Calculated properties

crystal & symmetry & case & method & result & observed \\
\hline
CdHgAsI & No. 160 & biaxial ε_∥ = +2.25%, (11-20) plane & DFT (PBE) & a-axis length 4.651 Å; c lattice constant 23.76 Å; calculated density 5.880 g/cm³; mean nearest-neighbour distance 2.709 Å; smallest first-neighbour distance of iodine 3.057 Å; strain perpendicular to the (11-20) plane -1.737 % & - \\
beta-GeTe & - & - & SCAN & bulk modulus B 53 GPa & GeTe (R3m): bulk modulus 49.9 GPa \\
CuAl2 & No. 164 & - & DFT (PBEsol) & ρ_0 × λ (∥ c) 13.83 10⁻¹⁶ Ω m² & - \\
Ta5Ti2C6Si & R3m & - & SevenNet-l3i5 (machine-learned potential) & second-order elastic constant C44 115.8 GPa; ν (Hill average) 0.297; aggregate compressional wave velocity V_P 5.965 km/s; transverse sound velocity v_t of the polycrystalline aggregate 3.207 km/s; Debye temperature from elastic constants 468.4 K & - \\
PbGeSi4N8 & No. 216 & - & PET-MAD-S 1.6+D3(BJ) (machine-learned potential) & frequency of the lowest Γ-point optical mode (negative values denote imaginary frequencies) 167.5 1/cm & - \\
MnCo2Ga & No. 225 & at the lattice parameters of MnCo2Sb & DFT (PBE) & net magnetization 1.12 μ_B/atom & unstrained MnCo2Ga (L21 full Heusler (Cu2MnAl type), Fm-3m): saturation moment per atom 1.012 μB (magnetometry) \\
AgI & F-43m & - & vdW-DF & structural energy difference relative to the P63mc form -4.20 meV/atom & - \\
NbZrN2 & No. 187 & - & PW91 & E_f -1.65 eV/atom & - \\